{"compound": "PdCo3Ge2Si2", "space_group": "Pm, No. 6", "method": "SevenNet-0 (machine-learned potential)", "lowest optical phonon at the zone centre (negative if imaginary) [cm⁻¹]": 93.49}
{"compound": "α-lithium aluminium oxide", "space_group": "R-3m, No. 166", "system": "+1.2% biaxial strain in the (0001) plane", "method": "DFT-PBEsol", "energy relative to the unstrained cell [meV/atom]": 3.188, "mean in-plane stress, positive in tension [GPa]": 5.662}
{"compound": "zircon-type lutetium(III) phosphate", "method": "PBE+D3(BJ)", "remark": "doubtful: it includes the strain energy of another functional's geometry", "formation energy [eV per atom]": -2.99, "lab value": "formation enthalpy = -1956 kJ/mol, or -3.378 eV/atom (powder, 298.15 K, oxide-melt solution calorimetry)"}
{"compound": "Cd2SSe", "space_group": "P4/mmm", "method": "optB88-vdW", "formation energy [eV per atom]": -0.60}